Calculated properties

Task: estimate the DFT-PBEsol result for a neutral Pt vacancy defect in Mn2FePt2Ni7 in Cmmm (24-atom host supercell, chemical potentials taken from the elemental phases).
Answer: defect formation energy 2.56 eV

Task: estimate the r²SCAN+rVV10 result for Mn-site Mg in LaMnAl3 in R-3m (1 out of 7).
Answer: substitution energy 2.80 eV

Task: estimate the MS-B86bl result for Au2Ag7 in P-31m.
Answer: energy of formation -0.04 eV per atom

Task: estimate the DFT-r2SCAN result for the neutral Ne interstitial in Mg3Pt3In2 in P63/mcm (32-atom host supercell, chemical potentials taken from the elemental phases).
Answer: defect formation energy 1.49 eV

Q: What does DFT (LDA) give for RuIrO4 in I41md (remark: doubtful: it includes the strain energy of another functional's geometry)?
A: The energy of formation is -1.39 eV per atom.

Q: What does HSE06+D3(BJ) give for a neutral S vacancy defect (next to 2 Mo and 1 V) in VMo2TaS8 in Pmm2 (24-atom host supercell, chemical potentials taken from the elemental phases) (remark: doubtful: it includes the strain energy of another functional's geometry)?
A: The defect formation energy is 3.40 eV.

Task: estimate the DFT-r2SCAN result for Hf substituting for Zr in ZrCu5 in P6/mmm (1 in 6).
Answer: lattice constant a 4.813 Å, lattice constant c 4.070 Å, mean distance from the doped site to its 6 nearest neighbours 2.760 Å and change in volume per atom -0.263 %

Q: What does HSE12s give for the (110) surface plane of WPd2Ag in P4/mmm (5.9 Å slab)?
A: The density of states within about 0.2 eV of the Fermi level is 0.386 states/eV per atom.

Q: What does SevenNet-l3i5 (machine-learned potential) give for a neutral Sr vacancy in SrIrZnGa in R3m (32-atom cell, from the pure elements)?
A: The defect formation energy is 2.07 eV.

Q: What does DFT-r2SCAN give for HfV8Mo3 in P3m1?
A: The density of states within about 0.4 eV of the Fermi level is 0.738 states/eV per atom.

Task: estimate the DFT-r2SCAN result for Si-site In in ilmenite-type MgSiO3 (1 out of 8).
Answer: calculated widest gap near the Fermi level 5.614 eV and calculated gap between filled and empty levels 0.000 eV
In experiments on undoped MgSiO3 (enstatite, Pbca), the band gap is 8.8 eV (300 K, normal-incidence specular reflectance).

Q: What does r²SCAN+D3(BJ) give for Ta2Se in P4/nmm?
A: The volume is 18.7 Å³ per atom.
When it is measured, the volume is 18.67 Å³/atom (diffraction).

Q: What does DFT-HSE06 give for Sc3Rh2In3 in P-62m (remark: doubtful: it includes the strain energy of another functional's geometry)?
A: The energy of formation is -0.82 eV per atom.

Q: What does DFT (LDA) give for Ag-site Cd in Ca4MgAg in P4/mmm (1 out of 4)?
A: The density of states within about 0.4 eV of the Fermi level is 0.937 states/eV per atom.

Q: What does DFT-HSE06 give for Y-site Lu in Y2FePt3Si4 in C222 (1 out of 6)?
A: The substitution energy is 0.34 eV.

Q: What does MACE-MPA-0+D3(BJ) (machine-learned potential) give for a neutral Sb vacancy defect in NaBa3SbO6 in R-3c (44-atom host supercell, chemical potentials taken from the elemental phases)?
A: The defect formation energy is 11.68 eV.